Simulation summary

niobium arsenide (NbAs) (I4₁md), +1% biaxial strain in the (001) plane / WC / average volume per atom: 17 Å³ per atom [measured: unstrained NbAs (I41md): volume = 17.39 Å³/atom (diffraction)]
Fe2Pt3Pd3 (P4mm) / PBEsol / average volume per atom: 14 Å³ per atom
Mo4SSe6Te (Pm), +4.5% uniaxial strain along [010] / GFN1-xTB (tight binding) (remark: doubtful: it relaxed to a cell whose proportions differ from the given one's by over 8%) / average volume per atom: 20 Å³ per atom
Cd6 S3 Se2 Te1 (Cm), -0.5% uniaxial strain along [100] / LDA / average volume per atom: 26 Å³ per atom
HfO2 (C2/m), -0.8% biaxial strain in the (100) plane / vdW-DF2 / average volume per atom: 15 Å³ per atom [measured: unstrained HfO2 (P21/c): volume = 11.53 Å³/atom (diffraction)]
ordered Al₀.₅Ga₀.₅N (P4/mmm), -0.5% uniaxial strain along [110] / PET-OMat-S+D3(BJ) (machine-learned potential) / average volume per atom: 9 Å³ per atom
LiOsO3 (R-3c), +1.5% biaxial strain in the (0001) plane / r2SCAN / average volume per atom: 10 Å³ per atom
Ba2 Mn1 O3 (C2/c) / PBE+U / average volume per atom: 18 Å³ per atom [measured: Ba2 Mn1 O3 (Cc): volume = 17.88 Å³/atom (diffraction)]
ThCu2 (P6/mmm) / MACE-MPA-0 (machine-learned potential) / average volume per atom: 20 Å³ per atom [measured: volume = 19.29 Å³/atom (diffraction)]
Ge1 In1 (I4̄m2) / PBE / average volume per atom: 24 Å³ per atom
N8 Si3 Zr3 (R3), -1% uniaxial strain along [0001] / MACE-MPA-0+D3(BJ) (machine-learned potential) / average volume per atom: 12 Å³ per atom
Ni1 Ru3 Y2 (R3̄m), +2% biaxial strain in the (11-20) plane / PBEsol / average volume per atom: 17 Å³ per atom
SnGe9 (Imm2) / PBEsol / average volume per atom: 25 Å³ per atom
Pb1 S1 Sn1 Te1 (R3m) / PBEsol / average volume per atom: 28 Å³ per atom
Co8 Fe2 Mn1 Ni1 (Cmm2), -2.4% biaxial strain in the (001) plane / MEAM (force field) / average volume per atom: 11 Å³ per atom
C5 Ta4 Zr1 (C2/m), +1.6% biaxial strain in the (001) plane / PET-MAD-S 1.6 (machine-learned potential) / average volume per atom: 12 Å³ per atom
Bi4 Ge1 Te7 (P3̄m1) / LDA / average volume per atom: 32 Å³ per atom
Al7 Cu2 Ru5 (P4/mmm), +0.8% biaxial strain in the (001) plane / PET-OMat-S (machine-learned potential) / average volume per atom: 14 Å³ per atom
MgCaO2 (R-3m), -2% biaxial strain in the (11-20) plane / CHGNet 0.3.0 (machine-learned potential) / average volume per atom: 12 Å³ per atom
Nb1 Se1 Te1 (P3m1), -1.2% biaxial strain in the (0001) plane / PBE+D3(BJ) / average volume per atom: 23 Å³ per atom
Pt2CuAl6 (I4/mmm), +1.5% biaxial strain in the (001) plane / r2SCAN+SOC / average volume per atom: 17 Å³ per atom
Pb1 S6 Sr1 Ti2 (P4/mmm), at 3 GPa / PET-MAD-S 1.6 (machine-learned potential) / average volume per atom: 21 Å³ per atom
PdNiSi2 (Pmn21) / LDA / average volume per atom: 13 Å³ per atom
In1 Nb1 S2 Se2 (Pm), +0.75% uniaxial strain along [001] / rev-vdW-DF2 / average volume per atom: 24 Å³ per atom